With SOGGA, we obtain for the (0 1 0) facet of monoclinic Ca2Ir2InSn3 (Cm) (10.8 Å thick layer) a workfunction of 4.00 eV.

Calculations on S substituting for O in Ba2NiOsO6 (Fm-3m) (1 in 24) with r2SCAN yield a mean density of states in a window of roughly ±0.4 eV centred on EF of 0.296 states/eV per atom, a spin polarisation near the Fermi level of 95.97 %, a M_tot per cell of 16 μB and a maximum site-projected spin moment of 1.738 μB.

Calculations on B substituting for C (site 1 of 2) in beta-Nb2C (P-31m) (8.33% B) with PBEsol yield a mean density of states in a window of roughly ±0.4 eV centred on EF of 0.523 states/eV per atom.

Calculations on the (11-20) surface of SrAuP (P63/mmc) (6.5 Å film) with LAK (remark: doubtful: it includes the strain energy of another functional's geometry) yield a surface energy γ of 0.76 J/m².

With rev-vdW-DF2, we obtain for the (0 1 0) facet of monoclinic AgCuO2 (P21/c) (9.8 Å thick layer) a workfunction of 5.91 eV.

Calculations on a Ti_Hf center (site 1 of 2) in triclinic Hf4TaSe10 (P-1) (on 1 of 8 sublattice sites) with r2SCAN+D3(BJ) yield a unit-cell edge length a of 3.672 Å, a b-axis length of 8.879 Å, a length of lattice vector c of 11.54 Å, an average distance from the dopant site to its 6 nearest neighbors of 2.588 Å and a relative change in volume per atom of -1.404 %.

With HSE06, we obtain for Nb substituting for Pt in PtTe2 (P-3m1) (11.1% Nb) a mean density of states in a window of roughly ±0.4 eV centred on EF of 0.282 states/eV per atom.

With HSE06, we obtain for the (10-10) facet of hexagonal Sc2FeCo3 (P63/mmc) (12.6 Å thick layer) a mean density of states in a window of roughly ±0.2 eV centred on EF of 0.274 states/eV per atom, a spin polarisation near the Fermi level of 31.36 % and a maximum site-projected spin moment of 2.973 μB.

Calculations on the (100) surface of BaMnPF (P4/nmm) (5.9 Å film) with LDA yield a mean density of states in a window of roughly ±0.2 eV centred on EF of 0.524 states/eV per atom, a spin polarisation near the Fermi level of -15.23 % and a maximum site-projected spin moment of 2.737 μB.

As measured, bulk ScGe2 (Cmcm) has a band gap of 0 eV (a metal, no gap). Calculations on the (001) surface of ScGe2 (Cmcm) (7.6 Å film) with HSE06 yield a calculated VBM–CBM gap of 0.00 eV.

Calculations on the (10-10) facet of rhombohedral BaAuO2 (R-3m) (10.9 Å thick layer) with r2SCAN yield a workfunction of 4.59 eV.

Calculations on orthorhombic ZrNbFe2Co2 (Imm2) with PBEsol yield a theoretical density of 8.891 g/cm^3, a mean nearest-neighbor separation of 2.505 Å, a unit-cell edge length a of 4.724 Å, a b-axis length of 4.841 Å, a length of lattice vector c of 6.757 Å and a mean Co–neighbor distance (6 nearest neighbors) of 2.400 Å.

With SG4, we obtain for a (11-20)-oriented film of NiAuSnSb (~10 Å thick, indexed on the ordered crystal's axes) a mean density of states in a window of roughly ±0.2 eV centred on EF of 0.530 states/eV per atom.

With r2SCAN, we obtain for triclinic W3AgRh8 (P1) (two dopants in close proximity) a d_min(Ag–Ag) of 2.693 Å.

Calculations on the (1 1 0) facet of orthorhombic LaTaN2O (Pmc21) (9.9 Å thick layer) with vdW-DF3-opt2 yield a conduction band minimum below the vacuum level of 3.91 eV.

Calculations on the (11-20) facet of trigonal Hg2ZnSTe2 (P3m1) (6.5 Å thick layer) with HSE06 yield a conduction band minimum below the vacuum level of 4.02 eV.

With PBEsol+SOC, we obtain for a Cr_Ti center in monoclinic titanium trisulfide (TiS3) (P21/m) (on 1 of 8 sublattice sites) a M_tot per cell of 2 μB, a maximum site-projected spin moment of 2.102 μB and a magnitude of the largest atomic orbital magnetic moment of 0.019 μB.

With HSE06, we obtain for Sc5Ge3 (Fmmm) a mean density of states in a window of roughly ±0.4 eV centred on EF of 0.686 states/eV per atom.

With BEEF-vdW, we obtain for orthorhombic Fe3Ru5Co2Ni4 (Amm2) (remark: doubtful: it includes the strain energy of another functional's geometry) a formation enthalpy of 0.14 eV per atom.

With PBEsol, we obtain for the (11-20) surface of BeZnTe2 (P3m1) (4.1 Å film) a conduction band minimum below the vacuum level of 2.99 eV.

With HSE06, we obtain for substitutional vanadium on the bismuth site in rhombohedral bismuth triselenide (R-3m) (on 1 of 14 sublattice sites) a M_tot per cell of 2 μB and a maximum site-projected spin moment of 2.037 μB.

With PBEsol, we obtain for orthorhombic ZrPt4HgAu3 (Fmm2) a mean density of states in a window of roughly ±0.4 eV centred on EF of 0.376 states/eV per atom.

Calculations on a Ge_Ti^{×} center in monoclinic TiGe3O8 (P2/m) (calculated in a cell of 48 atoms) with HSE06 yield a calculated width of the largest electronic gap close to EF of 3.378 eV and a calculated electronic gap between occupied and empty levels of 3.378 eV.

Calculations on a Ta_V^{×} center in hexagonal Ta3VN4 (P-6m2) (calculated in a cell of 32 atoms) with HSE06 yield a calculated electronic gap between occupied and empty levels of 0.000 eV.